Crystal & Symmetry & System & Method & Remark & Result & experimental value \\
\hline
K$_{5}$AuCl$_{4}$ & C2/m & - & PET-OMat-S+D3(BJ) (machine-learned potential) & - & Hill-averaged shear modulus G$_{H}$ 8.71 GPa; VRH Young's modulus 22.31 GPa; Poisson's ratio (Hill) 0.281; longitudinal wave velocity of the polycrystalline aggregate 3.203 km/s; transverse wave speed c$_{T}$ in a polycrystalline solid 1.768 km/s; Debye temperature (elastic) 185.1 K & - \\
CsAlTe$_{2}$ & C2/c & - & DFT (PBEsol) & - & transverse wave speed c$_{T}$ in a polycrystalline solid 1.165 km/s; Debye temperature (elastic) 113.5 K & - \\
Mn2Fe2CoPd2Ni & Fmmm & - & MACE-MPA-0 (machine-learned potential) & - & volume per atom 13 Å3/atom & - \\
HfGeO$_{4}$ & I4$_{1}$/amd & - & revTPSS & - & volume per atom 12 Å3/atom & HfGeO4 (I41/a): volume = 10.34 Å³/atom (diffraction) \\
MgHfNi2Bi2 & I-42d & (110) surface, 8.7 Å film & DFT (PBEsol) & - & workfunction 4.0 eV & - \\
Tl2Pd3Se4 & Fmmm & - & PET-OMat-S (machine-learned potential) & - & formation energy -0.4 eV per atom & - \\
HfTiSi$_{2}$O$_{8}$ & P3 & neutral O vacancy (site 4 of 4), 36-site supercell, all Δμ = 0 relative to the elemental phases & DFT (PBEsol) & - & formation energy 5.7 eV & - \\
Mg2VO4 & Fd-3m & - & DFT (r2SCAN) & - & DOS within ~0.4 eV of E$_{F}$ 0.366 states/eV per atom; degree of spin polarisation around E$_{F}$ 100 %; maximum spin magnetic moment on a single atom 0.869 μ_B & - \\
ZrIr$_{2}$ & I4$_{1}$/amd & - & DFT (r2SCAN) & - & cell length a 3.954 Å; c-axis length 24.86 Å & - \\
Ag$_{2}$PO$_{4}$ & Fddd & substitutional S on the P site, 1 in every 6 substituted & DFT (PBEsol) & - & DOS within ~0.4 eV of E$_{F}$ 0.336 states/eV per atom & - \\
K$_{2}$Al$_{2}$SeS$_{3}$ & P1 & - & DFT (PBEsol) & - & formation energy -1.2 eV per atom & - \\
La2Rh2Au & Cmmm & - & DFT (r2SCAN) & - & DOS within ~0.4 eV of E$_{F}$ 0.600 states/eV per atom & - \\
Cu$_{2}$ZrS$_{3}$ & C2/m & - & DFT (LDA) & doubtful: it includes the strain energy of another functional's geometry & formation energy -1.0 eV per atom & - \\
Ag4CuIn3 & P3m1 & (11-20) surface, 7.7 Å film & DFT (r2SCAN) & - & mean distance to the closest neighbouring atom 2.724 Å; film thickness (nucleus to nucleus) 6.793 Å; shortest interatomic distance 2.414 Å & - \\
SrIr$_{2}$SnSb & P4/nmm & - & DFT (r2SCAN) & - & cell length a 4.445 Å; c-axis length 11.09 Å & - \\
HPN$_{2}$ & P2$_{1}$2$_{1}$2$_{1}$ & neutral N vacancy (3-fold site), 32-site supercell, all Δμ = 0 relative to the elemental phases & BLYP & doubtful: it includes the strain energy of another functional's geometry & formation energy 2.5 eV & - \\
(010) ordered Cd$_{0.25}$Zn$_{0.75}$S surface & Cm & film thickness 3.9 Å & DFT (PBEsol) & - & VBM depth below vacuum 6.3 eV & - \\
(010) PbSnSTe surface & P2$_{1}$/m & film thickness 4.3 Å & HSE12 & - & VBM depth below vacuum 5.2 eV & - \\
BaSrAg8Zn2 & P-6m2 & - & MACE-MPA-0 (machine-learned potential) & - & Hill-averaged shear modulus G$_{H}$ 18.97 GPa; VRH Young's modulus 50.56 GPa; elastic stiffness constant C$_{11}$ 71.02 GPa; elastic stiffness constant C$_{12}$ 34.68 GPa; elastic stiffness constant C$_{13}$ 39.61 GPa; elastic stiffness constant C$_{33}$ 87.79 GPa & - \\
paratellurite (TeO$_{2}$) & - & (100) surface plane, film thickness 7.3 Å & hybrid DFT (HSE06) & - & γ$_{surf}$ 0.4 J/m^2 & - \\
ScOCl & Pmmn & sheet, 2 layers & r²SCAN+rVV10 & - & calculated minimum direct energy gap 4.813 eV & - \\
Ga3Al2P2As3 & Cm & neutral Al-on-As antisite (next to 3 Al and 1 Ga), 30-atom cell & DFT (r2SCAN) & - & calculated max. energy gap near E$_{F}$ 0.469 eV; calculated HOMO-LUMO energy gap ΔE$_{HL}$ 0.102 eV & - \\
Mg2Ni3In3 & P63/mcm & Cd substituting for In, 1 in 12 & mBEEF & - & DOS within ~0.4 eV of E$_{F}$ 0.396 states/eV per atom & - \\
Ti$_{4}$Ni$_{2}$P$_{3}$ & Amm2 & neutral Ti vacancy (site 3 of 3), 36-atom supercell & DFT (PBEsol) & - & DOS within ~0.4 eV of E$_{F}$ 0.629 states/eV per atom & - \\
(110) Y$_{3}$CoTe surface & P2$_{1}$/m & film thickness 10.4 Å & DFT (PBEsol) & - & workfunction 3.2 eV & - \\
BaMgPH & P4/nmm & - & HSE03 & - & calculated E$_{g}$ 2.0 eV & - \\
LaScTa2O8 & P2, No. 3 & - & DFT (r2SCAN) & - & E$_{mix}$ (ref. LaTaO$_{4}$ and ScTaO$_{4}$, both P2/c) 51.31 meV atom⁻¹ & - \\
fcc Ru & - & - & AM05 & - & DOS within ~0.2 eV of E$_{F}$ 1.075 states/eV per atom; average Fermi velocity 6.795 10⁵ m/s & - \\
NaP & P212121 & (001) surface, 5.0 Å film & DFT (r2SCAN) & - & γ$_{surf}$ 0.3 J/m^2 & - \\
(100) Ti$_{2}$PdSi$_{2}$ surface & P4/mbm & film thickness 12.4 Å & r²SCAN+SOC & - & workfunction 3.7 eV & - \\
cubic Al1 Cl6 Fr2 Na1 & No. 225 & (110) face, film thickness 7.3 Å & hybrid DFT (HSE06) & - & γ$_{surf}$ 0.2 J/m^2 & - \\
(100) Cs$_{2}$MoOCl$_{5}$ surface & I4mm & film thickness 10.7 Å & hybrid DFT (HSE06) & - & maximum spin magnetic moment on a single atom 0.485 μ_B & - \\